Formula, Space group, System, Theory, Result, measured
Hf₂ZrSe₂Te₄, P3m1, "under uniaxial strain of +1.6% in the [11-20] direction, other dimensions fixed", rVV10, frequency of the lowest Γ-point optical mode (negative values denote imaginary frequencies) 16.38 cm-1, -
BaCa3SbTe2Cl, Immm, -, AM05, directional harmonic mean hole mass ⟨1/mh*⟩⁻¹ 0.310 m_e, -
ScZn₂SbO₆, R3, -, PBEsol+U, calculated Eg (direct) 3.054 eV, -
BaAu2Zn2, I4/mmm, -, r2SCAN+SOC, electronic density of states near the Fermi level (within about 0.2 eV) 0.437 states/eV per atom, -
KNO3, Pmmn, -, DSH, calculated Eg (direct) 9.020 eV, -
K4CdP2, R-3m, on the lattice of K4CdAs2, GGA-PBEsol, mean nearest-neighbor separation 2.954 angstrom; average first-shell bond length around the P site 2.411 angstrom, -
ordered In₀.₁₂₅Ga₀.₅Al₀.₃₇₅As, R3m, -, PET-OMat-S (machine-learned potential), frequency of the lowest Γ-point optical mode (negative values denote imaginary frequencies) 28.75 cm-1; lattice thermal conductivity (κxx + κyy + κzz)/3 at 300 K 15.88 W m⁻¹ K⁻¹; lattice thermal conductivity κ⊥ (normal to c) at 300 K 19.37 W m⁻¹ K⁻¹; κL along the c axis at 300 K 8.916 W m⁻¹ K⁻¹; lattice thermal conductivity (κxx + κyy + κzz)/3 at 300 K with one isotope per element 16.01 W m⁻¹ K⁻¹, -
C54 TiGe₂, -, -, r2SCAN meta-GGA, crystal density 6.754 g/cm^3; mean nearest-neighbor separation 2.619 angstrom; unit cell dimension a 5.038 angstrom; unit-cell parameter b 8.624 angstrom; cell parameter along the c axis 8.743 angstrom; average nearest-neighbor distance at the 10-coordinate Ge site 2.785 angstrom, "density = 6.69 g/cm³ (TiSi2 type, X-ray), a = 8.618, b = 5.037, c = 8.796 Å (powder XRD, on the paper's own axes)"